Simulation summary

Within PBEsol, perovskite lanthanum lutetium oxide (-0.8% biaxial strain in the (010) plane) (remark: doubtful) is found to have a directional harmonic mean hole mass ⟨1/mh*⟩⁻¹ of 1.089 m_0.

Within r²SCAN+rVV10, W2Se3S in Cm (+3% biaxial strain in the (100) plane, other dimensions held) is found to have a directional harmonic mean hole mass ⟨1/mh*⟩⁻¹ of 0.724 m_0, an energy relative to the unstrained structure of 27.51 meV/atom and a mean in-plane stress σ∥ (positive = tensile) of 6.969 GPa.

Within r2SCAN, Sc2In2GaN5 in Cm (+4.5% shear strain between [100] and [010]) (remark: doubtful) is found to have a directional harmonic mean hole mass ⟨1/mh*⟩⁻¹ of 0.525 m_0.

Si2O3H2 in R-3 (-1.2% uniaxial strain along [0001]) was studied in r²SCAN+D3(BJ), where its directional harmonic mean hole mass ⟨1/mh*⟩⁻¹ equals 5.484 m_0.

Within r2SCAN, RhF3 in R-3c is found to have a directional harmonic mean hole mass ⟨1/mh*⟩⁻¹ of 2.766 m_0.

Within optB88-vdW, orthorhombic tin selenide in Pnma (+1.5% uniaxial strain along [100]) (remark: doubtful) is found to have a directional harmonic mean hole mass ⟨1/mh*⟩⁻¹ of 0.231 m_0. Experiment gives unstrained SnSe (orthorhombic Pnma (layered, black-phosphorus-like)) a hole mass of 0.2 m_e (Shubnikov-de Haas oscillations).

InGa5P3As3 in Cm (-0.75% biaxial strain in the (001) plane) was studied in PBEsol+D3(BJ), where its directional harmonic mean hole mass ⟨1/mh*⟩⁻¹ equals 0.160 m_0.

InGaS2 in P-6m2 was studied in PBE+D3(BJ), where its directional harmonic mean hole mass ⟨1/mh*⟩⁻¹ equals 0.356 m_0, its Voigt–Reuss–Hill shear modulus equals 18.92 GPa, its Young's modulus (Voigt–Reuss–Hill average) equals 47.43 GPa, its elastic modulus C11 equals 89.74 GPa and its elastic modulus C12 equals 27.02 GPa.

Within r²SCAN+D4, SbBN2 in R3 (remark: doubtful) is found to have a directional harmonic mean hole mass ⟨1/mh*⟩⁻¹ of 3.418 m_0.

Within rev-vdW-DF2, InB5N6 in P-62m (at 6 GPa) (remark: doubtful) is found to have a directional harmonic mean hole mass ⟨1/mh*⟩⁻¹ of 0.745 m_0.

Within PBE, Mg6ZnO7 in R-3m (-0.5% biaxial strain in the (11-20) plane) is found to have a directional harmonic mean hole mass ⟨1/mh*⟩⁻¹ of 1.792 m_0, an energy relative to the unstrained structure of 0.632 meV/atom and a mean in-plane stress σ∥ (positive = tensile) of -1.799 GPa.

Within r2SCAN, h-BN in P63/mmc (-2.25% biaxial strain in the (0001) plane, other dimensions held) (remark: doubtful) is found to have a directional harmonic mean hole mass ⟨1/mh*⟩⁻¹ of 0.949 m_0.

Si6GeC5 in P31m (-3% uniaxial strain along [11-20]) was studied in PBE, where its directional harmonic mean hole mass ⟨1/mh*⟩⁻¹ equals 0.547 m_0, its energy relative to the unstrained structure equals 13.15 meV/atom and its uniaxial tensile stress (negative in compression) equals -11.56 GPa.

WMo2S6 in Cm (+3% biaxial strain in the (001) plane) was studied in PBE+D3(BJ), where its directional harmonic mean hole mass ⟨1/mh*⟩⁻¹ equals 0.803 m_0, its energy relative to the unstrained structure equals 25.48 meV/atom and its mean in-plane stress σ∥ (positive = tensile) equals 7.761 GPa.

SnSiO4 in P21 (+1% biaxial strain in the (001) plane) was studied in PBE (remark: doubtful), where its directional harmonic mean hole mass ⟨1/mh*⟩⁻¹ equals 4.322 m_0.

CaPb2Zr3O9 in P4mm was studied in optB88-vdW, where its directional harmonic mean hole mass ⟨1/mh*⟩⁻¹ equals 0.871 m_0.

Within LDA, half-Heusler TiNiSi is found to have a directional harmonic mean hole mass ⟨1/mh*⟩⁻¹ of 1.176 m_0.

LaAs3O8 in Cm was studied in LAK (remark: doubtful), where its directional harmonic mean hole mass ⟨1/mh*⟩⁻¹ equals 3.567 m_0.

Cu2InScO4 in P-31m (+3% uniaxial strain along [0001]) was studied in PBEsol, where its directional harmonic mean hole mass ⟨1/mh*⟩⁻¹ equals 2.834 m_0.

thallium tetrafluoroaluminate in I4/mcm (-0.75% biaxial strain in the (110) plane) was studied in PBEsol (remark: doubtful), where its directional harmonic mean hole mass ⟨1/mh*⟩⁻¹ equals 1.268 m_0.

titanium dioxide in P3121 (+1% uniaxial strain along [11-20], other dimensions held) was studied in PBE+U (remark: doubtful), where its directional harmonic mean hole mass ⟨1/mh*⟩⁻¹ equals 1.732 m_0. Experimentally, unstrained TiO2 (anatase, I41/amd) has a hole mass of 0.8 m_e.

Within PBE, an ultrathin sheet of SnSSe (+0.8% biaxial strain in its plane) is found to have a directional harmonic mean hole mass ⟨1/mh*⟩⁻¹ of 0.577 m_0, an energy relative to the unstrained structure of 1.277 meV/atom and an average in-plane stress (tensile positive) of 0.600 N/m.

An ultrathin sheet of gallium selenide was studied in PBEsol (remark: doubtful), where its directional harmonic mean hole mass ⟨1/mh*⟩⁻¹ equals 3.187 m_0.

InGa3S4 in P3m1 was studied in r²SCAN+D3(BJ), where its directional harmonic mean hole mass ⟨1/mh*⟩⁻¹ equals 0.409 m_0.

AlB3N4 in P-4m2 was studied in SCAN, where its directional harmonic mean hole mass ⟨1/mh*⟩⁻¹ equals 0.831 m_0.

Within PBE, BaSrHf2O6 in P4/mmm (-1% uniaxial strain along [010]) (remark: doubtful) is found to have a directional harmonic mean hole mass ⟨1/mh*⟩⁻¹ of 1.235 m_0.

Na3LiI4 in P-43m was studied in PW91, where its directional harmonic mean hole mass ⟨1/mh*⟩⁻¹ equals 1.361 m_0, its Voigt–Reuss–Hill shear modulus equals 0.57 GPa, its Young's modulus (Voigt–Reuss–Hill average) equals 1.69 GPa, its elastic modulus C11 equals 12.90 GPa and its elastic modulus C12 equals 10.62 GPa.

Within LAK, Ca2AuN in Fm-3m (at 7.5 GPa) is found to have a directional harmonic mean hole mass ⟨1/mh*⟩⁻¹ of 0.273 m_0.

Within PBE, Ba2AgSb in Fm-3m (-1% biaxial strain in the (110) plane) (remark: doubtful: the gap is so narrow that the bands may be inverted) is found to have a directional harmonic mean hole mass ⟨1/mh*⟩⁻¹ of 0.202 m_0.

AuInCl4 in C2/m was studied in PBE+D3(BJ) (remark: doubtful), where its directional harmonic mean hole mass ⟨1/mh*⟩⁻¹ equals 3.661 m_0.

Within PBEsol, MgCdZnO3 in Cm (at 4 GPa) (remark: doubtful) is found to have a directional harmonic mean hole mass ⟨1/mh*⟩⁻¹ of 0.542 m_0.

Within PBEsol, MgCdS2 in R-3m (+0.75% biaxial strain in the (0001) plane) (remark: doubtful) is found to have a directional harmonic mean hole mass ⟨1/mh*⟩⁻¹ of 0.677 m_0.